DFT results

La2Ag2ZnSn in Pc, on the lattice of La2Pd2ZnSn / GGA-PBEsol / calculated E_gap: 0.00 eV
Cd3S2Se in P3m1 / HSE06@PBE / calculated E_gap: 1.58 eV
HfTiCSi in R3m, +4.5% (0001) biaxial strain / GGA-PBEsol / calculated E_gap: 0.00 eV
Cu2InAlO4 in P-3m1, +2% (10-10) biaxial strain, out-of-plane dimension fixed / HSEsol (remark: doubtful: the step to a band edge, which was taken from another method's bands, may not hold here) / calculated E_gap: 1.87 eV
ordered W0.5Mo0.5N in Pmm2 / vdW-DF-cx / calculated E_gap: 0.00 eV
cubic double perovskite Cs2NaBiF6 / GGA-PBE / calculated E_gap: 5.03 eV
ordered Ga0.25Al0.75N in P-43m / r²SCAN0 / calculated E_gap: 5.76 eV [experimental value: Ga0.25Al0.75N (alloy, P63mc): band gap = 5.2 eV (film, doped, 295 K, photoluminescence)]
SrIn2As2 in P63/mmc, -3.6% uniaxial strain along [11-20] / HSE / calculated E_gap: 0.45 eV
zinc-blende Si0.5Ge0.5 / rev-vdW-DF2 / calculated E_gap: 0.68 eV [experimental value: Si0.5Ge0.5 (alloy, amorphous): optical gap = 1.43 eV (film, hydrogenated a-Si,Ge:H, about 50 at.% Ge, magnetron sputtered, Tauc plot)]
ordered Ge0.5Si0.5O2 in I-4 / PW91 / calculated E_gap: 4.54 eV
Cr3ZnN in Pm-3m / HSE03 / calculated E_gap: 0.00 eV
4H-SiC in P63mc, +0.5% uniaxial strain along [0001] / GW (G0W0@PBE) / calculated E_gap: 3.08 eV [experimental value: unstrained SiC (4H, P63mc): band gap = 3.26 eV (300 K)]
TiPtSi2 in Pmn21 / rVV10 / calculated E_gap: 0.00 eV
dicopper tin trisulfide (Cu2SnS3) in Cc, uniaxial [010] strain of -1.2% / GGA-PBEsol / calculated E_gap: 0.00 eV
Hf3GeO8 in P-4m2, at a pressure of 12 GPa / HSE03 / calculated E_gap: 2.46 eV
TaCrC2 in P4/mmm, at a pressure of 5 GPa / GGA-PBE / calculated E_gap: 0.00 eV
H4MnO2BrCl in Cm / HSE / calculated E_gap: 4.65 eV
Mg2Ag3In3 in P-6m2 / BLYP / calculated E_gap: 0.00 eV
YLuTa2O8 in P2, +1.2% biaxial strain in the (010) plane / HSE06@PBE / calculated E_gap: 5.98 eV
Ni5AuZn6 in Pmmm, +2% (100) biaxial strain / r²SCAN / calculated E_gap: 0.00 eV
Fe5Co3 in Im-3m, -3% (111) biaxial strain / GGA-PBEsol / calculated E_gap: 0.00 eV
molybdenum antimonide (Mo3Sb7) in Im-3m, at a pressure of 1 GPa / GGA-PBE / calculated E_gap: 0.00 eV
Lu2Si3O9 in P63/mcm / HSE06@PBE / calculated E_gap: 6.38 eV
InGa3Se4 in P3m1 / PBE+D3(BJ) / calculated E_gap: 0.54 eV
Hg2ZnS3 in C2, lattice parameters set to Hg2ZnSe3 values / PBE+D3(BJ) / calculated E_gap: 1.34 eV
chalcopyrite AGSe in I-42d / GGA-PBEsol (remark: doubtful: the gap is so narrow that the bands may be crossed or inverted) / calculated E_gap: 0.10 eV [experimental value: band gap = 1.8 eV (chalcopyrite, 298 K, direct)]
TiVSi4 in F222, +1% (100) biaxial strain / GGA-PBEsol / calculated E_gap: 0.00 eV
FeZn13 in C2/m, +1.5% [100]/[010] shear strain / PW91 / calculated E_gap: 0.00 eV
thortveitite-type In2Ge2O7 in C2/m, +2.4% biaxial strain in the (010) plane / GGA-PBE / calculated E_gap: 1.61 eV [experimental value: unstrained In2Ge2O7 (C2/m): band gap = 4.43 eV]
cubic LAO / AM05 / calculated E_gap: 3.42 eV [experimental value: LaAlO3 (perovskite): band gap = 5.6 eV (d-state bandgap)]
SnBiBr in P3m1 / HSE / calculated E_gap: 0.00 eV
MoSSe in P3m1, +1% (0001) biaxial strain / HSE06@PBE / calculated E_gap: 0.69 eV [experimental value: MoSSe (P3m1): optical gap = 1.68 eV (film, 1 layer, photoluminescence)]